Benchmark for Ag(C6H6)(ClO4) (Cmcm)

Volume
- calculated, r2SCAN+rVV10: 9.81 Å³/atom
- expt.: 10.44 Å³/atom (158 K, diffraction)
- expt.: 10.16 Å³/atom (18 K, diffraction)
- expt.: 10.25 Å³/atom (78 K, diffraction)